PtBa4O6 (R-3c), (11-20) surface | r²SCAN | ionization energy: 2.68 eV
CaAu2O4 (I41/a) | r²SCAN | magnetic moment: 0.00 μB per atom
Mn6Ni16As7 (Fm-3m) | r²SCAN (remark: the magnetic order is undecided) | largest atomic moment: 3.93 μB | magnetisation: 0.84 T | size of the spin polarisation at Fermi level: 39 % | lead of parallel spins over the best other order: 3 meV per magnetic atom
gamma-Ni3Mo | r²SCAN | volume: 11.5 Å³ per atom; vs observed: volume 11.90 Å³/atom (diffraction)
Li2TiSiO5 (P4/nmm) | r²SCAN | bulk modulus: 114 GPa
UAu2 (P6/mmm) | r²SCAN | largest atomic moment: 2.39 μB | magnetisation: 0.00 T | size of the spin polarisation at Fermi level: 0.00 % | lead of parallel spins over the best other order: -66 meV per magnetic atom; vs observed: ordered moment 1 μB (for U, 2 K, magnetometry and neutron diffraction)
Tm2BaO4 (Cmcm), substitutional Mg on the Tm site | the study of a defect (r2SCAN, against HSE06's band edges) | defect's formation energy in mid-gap, under the growth that favours it: 0.40 eV | defect's formation energy in mid-gap on its cheapest site, under the growth that favours it: 0.40 eV
rock-salt ytterbium monoxide | r2SCAN+rVV10 | shear modulus: 99 GPa | Young's modulus: 241 GPa